Simulation summary

## Ir1 Rh2 (No. 164)
MACE-MPA-0 (machine-learned potential) results
volume: 14.2 Å³ per atom

## Na1 Sb1 Zn1 (No. 129)
PET-OMat-S (machine-learned potential) results
volume: 25.2 Å³ per atom
experiment: volume 24.61 Å³/atom (diffraction)

## Ca1 I1 Sb1 Sr1 (No. 123)
DFT (PBEsol) results
volume: 34.5 Å³ per atom

## cubic CdF2
DFT (PBEsol) results
volume: 13.1 Å³ per atom
experiment: volume 13.03 Å³/atom (diffraction)

## rutile MgF2 (P42/mnm)
PET-MAD-S 1.6 (machine-learned potential) results
volume: 10.8 Å³ per atom
experiment: volume 10.87 Å³/atom (diffraction)

## ordered W0.5Mo0.5Se2 (No. 59)
PET-OMat-S+D3(BJ) (machine-learned potential) results
volume: 19.9 Å³ per atom

## Br12 Cd3 Cs4 Pb1 (No. 229)
DFT (PBEsol) results
volume: 34.7 Å³ per atom

## Ni2 O4 Zn1 (No. 227)
PET-OMat-S (machine-learned potential) results
volume: 10.3 Å³ per atom

## ReAg2Cl6 (R-3)
rev-vdW-DF2 results
volume: 22.8 Å³ per atom
experiment: volume 23.19 Å³/atom (293 K, diffraction)

## ordered W0.5Mo0.5Si2 (No. 12)
DFT (PBEsol) results
volume: 13.3 Å³ per atom

## 1T-HfS2 (No. 164)
rev-vdW-DF2 results
volume: 22.0 Å³ per atom

## Al1 In1 N5 Sc3 (No. 44)
PET-OMat-S (machine-learned potential) results
volume: 11.3 Å³ per atom

## Br1 Cl4 I1 Li6 (No. 65)
PBEsol+D3(BJ) results
volume: 17.8 Å³ per atom

## Nb1 O4 Ru1 (No. 65)
MACE-MPA-0 (machine-learned potential) results
volume: 11.7 Å³ per atom

## As2 Cd1 Sn1 (No. 166)
PET-MAD-S 1.6 (machine-learned potential) results
volume: 22.7 Å³ per atom

## ordered Si0.25Ge0.75O2 (No. 3)
rigid-ion Morse (force field) results
volume: 9.1 Å³ per atom

## Cs1 O8 Sc1 W2 (No. 164)
MACE-MPA-0 (machine-learned potential) results
volume: 21.8 Å³ per atom

## C5 Nb3 W3 (No. 8)
PET-OMAD-S (machine-learned potential) results
volume: 11.2 Å³ per atom

## ordered NbAs0.5P0.5 (No. 44)
PET-MAD-S 1.6 (machine-learned potential) results
volume: 16.8 Å³ per atom

## As2 Ga3 P1 (No. 31)
PET-MAD-S 1.6+D3(BJ) (machine-learned potential) results
volume: 21.6 Å³ per atom

## Ba1 Cd1 F1 P1 (No. 129)
DFT (PBEsol) results
volume: 21.7 Å³ per atom

## Ni4GeSi (Pmn21)
DFT (PBEsol) results
volume: 11.0 Å³ per atom

## Ag3 Au1 (No. 194)
EAM (force field) results
volume: 16.9 Å³ per atom

## tetragonal HfO2
DFT (PBE) results
volume: 11.0 Å³ per atom
experiment: HfO2 (P21/c): volume 11.53 Å³/atom (diffraction)